DFT results

| formula | space group | system | experimental value | theory | remark | calculated E$_{g}$ [eV] |
|---|---|---|---|---|---|---|
| Ta$_{3}$B$_{2}$Si | P-3m1 | - | - | DFT (PBE) | - | 0.0 |
| Cs2PdI2F4 | C2/m | - | - | HSE06@PBE | doubtful: the cell may not be fully relaxed | 1.3 |
| LiF$_{2}$H | R-3m | ε$_{biax}$ = +2% in the (0001) plane | - | GW (G₀W₀@PBE) | - | 12.3 |
| cubic perovskite lead hafnate | - | - | PbHfO3 (perovskite, Pbam): band gap 3.4 eV (optical measurement) | HSE06@PBE | - | 3.5 |
| wurtzite BeO | P63mc | - | band gap 10.6 eV (wurtzite) | GW (G₀W₀@PBEsol) | - | 10.4 |
| LiZn | Pm-3m | - | - | revPBE | - | 0.0 |
| GeSi$_{2}$O$_{6}$ | C222 | under biaxial strain of +3.6% in the (100) plane, other dimensions fixed | - | PBE0@PBE | - | 6.7 |
| GeSi$_{2}$N$_{4}$ | Pm | uniaxial [001] strain of +1.6% | - | DFT (PBEsol) | - | 3.6 |